First-principles data

1. tetragonal SnCaO$_{3}$ (P4/mbm): TASK orientationally averaged effective hole mass (harmonic average) 1.068 m0, median energy of optical transitions 10.95 eV
2. trigonal Ta$_{2}$SrO$_{6}$ (P$\bar{3}$1m): DFT (PBEsol) (remark: doubtful) orientationally averaged effective hole mass (harmonic average) 4.288 m0
3. triclinic C$_{10}$H$_{8}$Br$_{2}$Cl$_{2}$P$_{2}$Pt (P$\bar{1}$): r2SCAN+D3(BJ) (remark: doubtful) orientationally averaged effective hole mass (harmonic average) 5.500 m0
4. rhombohedral TiSi$_{4}$C$_{5}$ (R3m), uniaxial [1$\bar{1}$00] strain of +2%, laterally clamped: DFT (PBEsol) orientationally averaged effective hole mass (harmonic average) 0.854 m0, ΔE vs. the undeformed cell 5.558 meV atom⁻¹, σ$_{uniaxial}$ (tensile > 0) 8.191 GPa
5. monoclinic HfLi$_{2}$K$_{2}$S$_{4}$ (C2/m), at the lattice parameters of K$_{2}$Li$_{2}$HfSe$_{4}$: r2SCAN meta-GGA (remark: doubtful) orientationally averaged effective hole mass (harmonic average) 0.829 m0
6. monoclinic Mg$_{2}$SOCl$_{2}$ (C2): rev-vdW-DF2 (remark: doubtful) orientationally averaged effective hole mass (harmonic average) 1.318 m0
7. Bi3AsS3Te3 (Pm): r2SCAN+rVV10 orientationally averaged effective hole mass (harmonic average) 0.237 m0
8. monoclinic CH$_{3}$Cl (P2$_{1}$/c), at 4 GPa: DFT-LDA orientationally averaged effective hole mass (harmonic average) 1.385 m0
9. Pb3SnSe2Te2 (P4mm): MS0 orientationally averaged effective hole mass (harmonic average) 0.119 m0
10. BaSrPt2O6 (P3m1): DFT-LDA orientationally averaged effective hole mass (harmonic average) 2.269 m0
11. RbTe (Pbam): DFT-LDA orientationally averaged effective hole mass (harmonic average) 0.544 m0
12. tungstenite (WS$_{2}$) (P6$_{3}$/mmc): GFN1-xTB (tight binding) (remark: doubtful: it relaxed to a cell whose proportions differ from the given one's by over 8%) orientationally averaged effective hole mass (harmonic average) 0.640 m0; vs experiment: WS2 (single layer, P63/mmc): hole mass = 0.4 m_e (monolayer, film, 110 K, ARPES)
13. monoclinic C$_{7}$H$_{6}$As$_{2}$ (P2$_{1}$), at the lattice parameters of C$_{7}$H$_{6}$P$_{2}$: r2SCAN+rVV10 (remark: doubtful) orientationally averaged effective hole mass (harmonic average) 2.041 m0
14. triclinic BiAs$_{7}$O$_{12}$ (P1): TASK (remark: doubtful) orientationally averaged effective hole mass (harmonic average) 2.603 m0
15. Ca5P8 (C2/m), +2% biaxial strain in the (001) plane, other dimensions held: DFT (PBEsol) orientationally averaged effective hole mass (harmonic average) 0.629 m0, ΔE vs. the undeformed cell 7.007 meV atom⁻¹, average in-plane stress (tensile positive) 2.555 GPa
16. rhombohedral CaRb$_{2}$Se$_{2}$O$_{8}$ (R$\bar{3}$m), at the lattice parameters of Rb$_{2}$PbSe$_{2}$O$_{8}$: revTPSS (remark: doubtful) orientationally averaged effective hole mass (harmonic average) 5.655 m0
17. RhC6N6H3 (P-31m), +1.2% biaxial strain in the (0001) plane: r2SCAN meta-GGA orientationally averaged effective hole mass (harmonic average) 2.872 m0, ΔE vs. the undeformed cell 0.198 meV atom⁻¹, average in-plane stress (tensile positive) 0.192 GPa
18. tetragonal NbLuO$_{4}$ (I4$_{1}$/a), at the lattice parameters of LuBiO$_{4}$: r2SCAN+D3(BJ) (remark: doubtful) orientationally averaged effective hole mass (harmonic average) 2.268 m0
19. PbGe3O8 (C2/m), -0.8% uniaxial strain along [010]: SCAN orientationally averaged effective hole mass (harmonic average) 1.459 m0
20. rhombohedral Zn$_{2}$Hg$_{2}$MgSe$_{5}$ (R3m): MS0 (remark: doubtful: the gap is so narrow that the bands may be inverted) orientationally averaged effective hole mass (harmonic average) 0.119 m0
21. 1T-SnSe2 (P-3m1): r2SCAN+rVV10 orientationally averaged effective hole mass (harmonic average) 0.925 m0
22. hexagonal YbKSe$_{2}$ (P6$_{3}$/mmc): mTASK (remark: 4f levels left out) orientationally averaged effective hole mass (harmonic average) 0.601 m0
23. rhombohedral MgSe (R$\bar{3}$m): MVS orientationally averaged effective hole mass (harmonic average) 0.998 m0
24. triclinic ZnCu$_{2}$SiS$_{3}$Te (P1): r2SCAN meta-GGA orientationally averaged effective hole mass (harmonic average) 0.523 m0
25. Rb2PbTe2 (Ibam), +1.5% biaxial strain in the (001) plane, other dimensions held: r2SCAN meta-GGA orientationally averaged effective hole mass (harmonic average) 1.672 m0, ΔE vs. the undeformed cell 2.090 meV atom⁻¹, average in-plane stress (tensile positive) 0.469 GPa
26. rhombohedral IrKSe$_{2}$ (R$\bar{3}$m), at the lattice parameters of KIrS$_{2}$: DFT (PBEsol) orientationally averaged effective hole mass (harmonic average) 0.661 m0, Voigt–Reuss–Hill shear modulus 44.00 GPa, E$_{VRH}$ 116.8 GPa, stiffness matrix element C11 223.6 GPa, stiffness matrix element C12 93.55 GPa
27. rhombohedral MoCs$_{3}$O$_{3}$H$_{3}$ (R3), uniaxially strained by +2% along [1$\bar{1}$00]: WC (remark: doubtful) orientationally averaged effective hole mass (harmonic average) 9.181 m0
28. tetragonal AlAuGeSe$_{4}$ (I$\bar{4}$), at the lattice parameters of AuAlSiSe$_{4}$: DFT (PBEsol) orientationally averaged effective hole mass (harmonic average) 0.215 m0, Voigt–Reuss–Hill shear modulus 21.45 GPa, E$_{VRH}$ 55.81 GPa, stiffness matrix element C11 63.64 GPa, stiffness matrix element C12 35.43 GPa
29. Ga2Al2BAs5 (R3m): mBEEF orientationally averaged effective hole mass (harmonic average) 0.170 m0
30. Na2CN2 (C2/m), +2% biaxial strain in the (001) plane, other dimensions held: r2SCAN meta-GGA orientationally averaged effective hole mass (harmonic average) 2.653 m0, ΔE vs. the undeformed cell 3.560 meV atom⁻¹, average in-plane stress (tensile positive) 2.166 GPa
31. monoclinic C$_{5}$H$_{13}$Cl$_{3}$N$_{2}$Zn (P2$_{1}$): r2SCAN+D3(BJ) (remark: doubtful) orientationally averaged effective hole mass (harmonic average) 3.637 m0
32. orthorhombic AuCs$_{3}$Ge$_{4}$ (Pmmn), (001) in-plane biaxial strain of -1.2%: DFT (PBEsol) orientationally averaged effective hole mass (harmonic average) 0.395 m0, ΔE vs. the undeformed cell 1.463 meV atom⁻¹, average in-plane stress (tensile positive) -0.460 GPa